Computed values

- ordered Ga$_{0.4}$Al$_{0.6}$N (space group I4/mmm, No. 139): HSE06 computed electronic band gap 3.39 eV; vs measured: Ga0.4Al0.6N (alloy, wurtzite, P63mc): band gap 4.72 eV (film, 295 K, optical transmission)